r²SCAN run on Mg1 O6 Re1 Sr2 in No. 87 finished: EFG V_zz (Sr) = -2.03 ×10²¹ V/m², quadrupole asymmetry parameter for strontium = 0.00, unsigned quadrupole coupling constant (QCC) of Sr = 15.0 MHz, highest-frequency Sr NQR line = 2.50 MHz, EFG V_zz (Mg) = 0.07 ×10²¹ V/m², quadrupole asymmetry parameter for magnesium = 0.00
r2SCAN+rVV10 run on 1T-VSe2 in P-3m1 finished: 450 nm reflectance = 32 %, 550 nm reflectance = 44 %, 633 nm reflectance = 47 %, 650 nm reflectance = 47 %
r²SCAN run on CaRhCuGe2 in I-4m2 finished: EFG V_zz (Ca) = -0.60 ×10²¹ V/m², quadrupole asymmetry parameter for calcium = 0.00, unsigned quadrupole coupling constant (QCC) of Ca = 0.592 MHz, highest-frequency Ca NQR line = 0.127 MHz, EFG V_zz (Rh) = -3.13 ×10²¹ V/m², quadrupole asymmetry parameter for rhodium = 0.00
r²SCAN run on Ga1 Ni5 Rh6 in No. 71 finished: Ni 3d electron count per atom (filled states) = 8.7, occupied Ni 3d band center relative to the Fermi level = -2.27 eV, Rh 4d electron count per atom (filled states) = 8.3, occupied Rh 4d band center relative to the Fermi level = -2.83 eV, Ga 4s electron count per atom (filled states) = 1.2, occupied Ga 4s band center relative to the Fermi level = -7.51 eV
r²SCAN run on Nb2 Ti1 Zn1 in No. 123 finished: avg. Bader vol. (Ti) = 11.6 Å³, avg. Bader vol. (Nb) = 18.6 Å³, avg. Bader vol. (Zn) = 17.7 Å³
r²SCAN run on BaPm2PdO5 in P4/mbm finished: ΔE(VB1–VB2) = 0.00 eV
r²SCAN run on B1 Eu1 S4 Sb1 in No. 62 finished: opposite-spin valence band edge below the VBM = 2.10 eV, spin splitting between the conduction band edges = 0.14 eV
HSE run on Bi2 O12 Pd1 Se4 in No. 14 finished: calculated direct gap E_g^dir = 3.88 eV, calculated E_gap with SO coupling = 3.74 eV, calculated minimum direct band gap with spin-orbit coupling = 3.77 eV; vs measured: band gap 2.06 eV (powder, diffuse reflectance absorption edge)
r²SCAN run on Mg2 N4 Nb1 Ti1 in No. 10 (remark: metallic, and in good metals electrons carry most of the heat) finished: bulk-to-shear modulus ratio = 1.36, longitudinal speed of sound = 9.33 km s⁻¹, v_t = 5.69 km s⁻¹, average elastic wave velocity v_m = 6.28 km s⁻¹, characteristic Debye temperature Θ = 864 K, amorphous limit of the lattice thermal conductivity = 2.5 W/(m K)
r²SCAN run on Ca3Zn3Te2O12 in Ia-3d finished: volume = 12.4 A^3/atom; vs measured: volume 12.60 Å³/atom (diffraction)
r²SCAN run on Ag2 Ca5 Sb1 in No. 140 finished: N_3d(E_F) of Ca in states/(eV·Ca atom) = 0.46, N_4d(E_F) of Ag in states/(eV·Ag atom) = 0.022, N_5s(E_F) of Sb in states/(eV·Sb atom) = 0.008, N_5p(E_F) of Sb in states/(eV·Sb atom) = 0.11
r²SCAN run on Ni3 Pd1 Zr4 in No. 25 finished: elastic stiffness C11 = 188 GPa, elastic stiffness C12 = 132 GPa, elastic stiffness C13 = 104 GPa, elastic stiffness C22 = 212 GPa, elastic stiffness C23 = 124 GPa, elastic stiffness C33 = 211 GPa
r2SCAN+rVV10 run on Ag2 Au1 Ba1 Br8 in No. 2 finished: Br 4p electron count per atom (filled states) = 5.5, occupied Br 4p band center relative to the Fermi level = -2.48 eV
r²SCAN run on FeBON in Pmc21 finished: G-modulus = 136 GPa, Young's modulus of elasticity = 342 GPa, Poisson ratio = 0.26, density = 4.99 g/cc, bulk modulus of elasticity = 235 GPa, universal anisotropic index = 0.51
r2SCAN+rVV10 run on Ba3 Ge1 O1 in No. 140 finished: density = 5.47 g/cc
r2SCAN+rVV10 run on C6H12CuN2O8 in No. 43 finished: EFG V_zz (N) = 0.73 ×10²¹ V/m², quadrupole asymmetry parameter for nitrogen = 0.93, unsigned quadrupole coupling constant (QCC) of N = 0.361 MHz, highest-frequency N NQR line = 0.354 MHz, EFG V_zz (Cu) = -14.7 ×10²¹ V/m², quadrupole asymmetry parameter for copper = 0.14
HSE run on Al1 As4 Na3 Sr3 in No. 186 finished: calculated VBM–CBM gap = 1.45 eV
r2SCAN shifted to the HSE06 gap run on La1 O5 Pu1 in No. 15 finished: RI (long-wavelength limit) = 2.17, high-frequency dielectric constant = 4.69, index of refraction at 589 nm = 2.28, long-wavelength birefringence = 0.153, double refraction for 589 nm light = 0.151, Abbe value = 12
r²SCAN run on C14 Laves phase Na2Ba in No. 194 finished: EFG V_zz (Ba) = 0.46 ×10²¹ V/m², quadrupole asymmetry parameter for barium = 0.00, unsigned quadrupole coupling constant (QCC) of Ba = 2.63 MHz, highest-frequency Ba NQR line = 1.31 MHz
r2SCAN shifted to the HSE06 gap run on YScN2 in P4/mmm finished: calculated absorption onset energy minus bandgap = 0.31 eV, direct absorption edge (α = 10 μm⁻¹) = 1.75 eV, direct absorption coefficient at 589 nm = 17 per μm, ideal PCE at 0.5 μm absorber thickness (direct transitions only) = 24.1 %
HSE run on Sb2 Zn1 in No. 14 finished: calculated VBM–CBM gap = 0.89 eV
r2SCAN+U run on Mg2 Mn1 O6 Ta1 in No. 1 finished: Mn 3d electron count per atom (filled states) = 4.9, centre of gravity of the occupied Mn 3d states with respect to the top of the valence band = -3.75 eV, Ta 5d electron count per atom (filled states) = 2.4, centre of gravity of the occupied Ta 5d states with respect to the top of the valence band = -4.82 eV, O 2p electron count per atom (filled states) = 5.2, centre of gravity of the occupied O 2p states with respect to the top of the valence band = -3.34 eV
r²SCAN run on Al1 Pt5 Sc1 in No. 123 finished: Sc 3d electron count per atom (filled states) = 1.8, occupied Sc 3d band center relative to the Fermi level = -2.81 eV, Pt 5d electron count per atom (filled states) = 9.0, occupied Pt 5d band center relative to the Fermi level = -3.06 eV, Al 3p electron count per atom (filled states) = 2.3, occupied Al 3p band center relative to the Fermi level = -3.76 eV
r²SCAN run on LaPdAuGe2 in P4/nmm (remark: metallic, and in good metals electrons carry most of the heat) finished: bulk-to-shear modulus ratio = 2.64, longitudinal speed of sound = 4.16 km s⁻¹, v_t = 2.09 km s⁻¹, average elastic wave velocity v_m = 2.34 km s⁻¹, characteristic Debye temperature Θ = 256 K, amorphous limit of the lattice thermal conductivity = 0.63 W/(m K)
r²SCAN run on Ir12 Mn3 Ni1 in No. 123 finished: EFG V_zz (Ni) = 0.87 ×10²¹ V/m², quadrupole asymmetry parameter for nickel = 0.00, unsigned quadrupole coupling constant (QCC) of Ni = 3.41 MHz, highest-frequency Ni NQR line = 1.70 MHz
r²SCAN run on La2 Ni3 Sb4 Zn1 in No. 115 finished: Ni–Sb nearest-neighbor distance = 2.51 Å, Zn–Sb nearest-neighbor distance = 2.66 Å, La–Ni nearest-neighbor distance = 3.38 Å
r²SCAN run on nisbite (NiSb2) finished: elastic stiffness C44 = 39.6 GPa, elastic stiffness C55 = 58.8 GPa, elastic stiffness C66 = 70.3 GPa
r²SCAN run on Ag6 Ga1 Sr2 Zn1 in No. 12 finished: imaginary dielectric function ε_2 (interband only) at 3 eV = 3.5, imaginary dielectric function ε_2 (interband only) at 5 eV = 3.6
r2SCAN shifted to the HSE06 gap run on BaP2O6 in P21/c finished: principal refractive index at 589 nm (axis close to the bc-plane normal) = 1.63, RI at 589 nm (5° from the c axis) = 1.64, RI at 589 nm (along b) = 1.65; vs measured: BaP2O6 (amorphous): refractive index 1.5899 (at 546.1 nm)
r²SCAN run on Co2 Ga3 La3 in No. 12 finished: volume = 21.9 A^3/atom
r²SCAN run on Ag1 Ga1 Zn6 in No. 38 finished: spectral position of the reflectivity minimum = 430 nm, reflectivity at the bottom of the spectral dip = 74 %
r²SCAN run on Cu1 Pd3 in No. 139 finished: elastic stiffness C11 = 210 GPa, elastic stiffness C12 = 166 GPa, elastic stiffness C13 = 159 GPa, elastic stiffness C33 = 219 GPa, elastic stiffness C44 = 81.1 GPa, elastic stiffness C66 = 82.1 GPa